DFT results

According to HSE, orthorhombic PdS2 (structure relaxed with r2SCAN+rVV10) has a calculated band gap Eg of 0.87 eV. In the lab, PdS2 (Pbca) shows a band gap of 0.8 eV (powder, upper end of quoted experimental range 0.7-0.8 eV).

At the AM05 level, β-NaFeO2-type GaLiS2 shows a calculated band gap Eg of 3.10 eV. Experiment gives it a band gap of 3.93 eV (300 K, optical absorption).

According to HSE, yellow-phase CsSnI3 in Pnma (on the r2SCAN+rVV10 structure) has a calculated band gap Eg of 2.68 eV.

At the HSE06, corrected for spin-orbit coupling level, Tl2TeI6 in #14 shows a calculated band gap Eg of 2.07 eV. When it is measured, the optical gap is 1.47 eV (optical).

At the HSE06+D3 level, Ho2Ba3P4S16 in #60 (remark: 4f levels left out) shows a calculated band gap Eg of 3.36 eV.

At the r2SCAN0 level, ZnEu2Ge2OS6 in #113 shows a calculated band gap Eg of 3.08 eV. When ZnEu2Ge2OS6 (P-421m) is measured, the band gap is 2.35 eV (powder, diffuse reflectance).

According to PBE0, CaZn2P2 in P-3m1 has a calculated band gap Eg of 2.19 eV.

According to HSE06+D3, FeLiPO4 in #62 (remark: D3 may have made this false) has a calculated band gap Eg of 4.14 eV.

According to HISS, α-InCuSe2 (geometry optimized with r2SCAN) has a calculated band gap Eg of 1.16 eV. In experiments on it, the band gap is 1.02 eV (chalcopyrite, approximate).

According to GGA-PBEsol, NbCuCs2Se4 in #70 has a calculated band gap Eg of 1.65 eV.

At the rev-vdW-DF2 level, Rb2CO3 in #14 shows a calculated band gap Eg of 3.57 eV.

According to G0W0@r2SCAN, orthorhombic PbCsBr3 (structure relaxed with r2SCAN+rVV10) has a calculated band gap Eg of 3.67 eV.

According to r2SCANh, rock-salt CrN in #225 has a calculated band gap Eg of 1.24 eV.

According to B3LYP, CsScSe2O6 in #62 (remark: it relaxed far from the starting structure) has a calculated band gap Eg of 6.16 eV. When CsScSe2O6 (Pnma) is measured, the optical gap is 5.2 eV (298 K, UV-vis diffuse reflectance).

At the PBE0 level, zinc-blende CdS shows a calculated band gap Eg of 2.74 eV. In experiments on it, the band gap is 2.41 eV (cubic).

According to G0W0@r2SCAN, CdSb-type ZnSb (geometry optimized with r2SCAN) has a calculated band gap Eg of 0.57 eV. In the lab, it shows a band gap of 0.51 eV (single crystal, 295 K, infrared absorption).

At the r2SCAN0 level, Li2WO6Te in #14 (geometry optimized with r2SCAN) shows a calculated band gap Eg of 5.92 eV.

At the DD-r2SCANH with spin-orbit coupling level, Nb2Cs3AsSe11 in #9 (structure relaxed with r2SCAN+rVV10) shows a calculated band gap Eg of 2.26 eV.

According to PBE0, Sn2BaS5 in #56 has a calculated band gap Eg of 3.31 eV. In the lab, Sn2BaS5 (orthorhombic) shows a band gap of 2.35 eV (single crystal, approximate value).

According to HSE, chalcopyrite InAgS2 in #122 has a calculated band gap Eg of 1.52 eV. In experiments on it, the band gap is 1.88 eV (chalcopyrite, 300 K, direct).

At the r2SCAN0 level, Bi7O5F11 in #5 (geometry optimized with r2SCAN) (remark: it relaxed far from the starting structure) shows a calculated band gap Eg of 6.37 eV. Experiment gives Bi7O5F11 (C2) a band gap of 4.05 eV (UV-vis diffuse reflectance).

At the rev-vdW-DF2 level, alpha-P4S3 shows a calculated band gap Eg of 2.31 eV.

According to HISS, Na6Si3OS8 in #14 (geometry optimized with r2SCAN) has a calculated band gap Eg of 5.16 eV. Experiment gives Na6Si3OS8 (monoclinic) a band gap of 3.57 eV.

According to mTASK, CdYCsSe3 in #63 (structure relaxed with r2SCAN+rVV10) has a calculated band gap Eg of 4.02 eV. Experiment gives it an optical gap of 2.54 eV (for light along the 11.1 Å axis, at an unstated temperature, by optical absorption, on a single crystal).

According to mBJ, Cu2CsI3 in #63 (structure relaxed with r2SCAN+rVV10) has a calculated band gap Eg of 2.78 eV.

According to B3LYP, Sr2V3O18Se5 in #62 has a calculated band gap Eg of 4.18 eV.

At the an optimally tuned hybrid with spin-orbit coupling level, vacancy-ordered double perovskite Rb2TeBr6 (structure relaxed with r2SCAN+rVV10) shows a calculated band gap Eg of 3.15 eV. In experiments on it, the optical gap is 2.0 eV (300 K, diffuse reflectance).

At the HSE level, AuTeI in #14 (structure relaxed with r2SCAN+rVV10) shows a calculated band gap Eg of 1.38 eV. When it is measured, the optical gap is 0.9 eV (approximate value, spectral reflectance).

According to evGW0, calcite-type GaBO3 (geometry optimized with r2SCAN) has a calculated band gap Eg of 7.58 eV.

According to r2SCAN+D3, orthorhombic FeLuO3 in #62 has a calculated band gap Eg of 1.66 eV. Measurements on it find an optical gap of 2.06 eV (taking the gap as direct, at an unstated temperature, from a Tauc plot of absorbance, on a powder).

At the r2SCAN0 level, orpiment (As2S3) in P21/c (on the r2SCAN+rVV10 structure) shows a calculated band gap Eg of 3.58 eV. Experimentally, it has a band gap of 2.5 eV (monoclinic).

At the HSE level, rhombohedral TiF3 shows a calculated band gap Eg of 2.49 eV.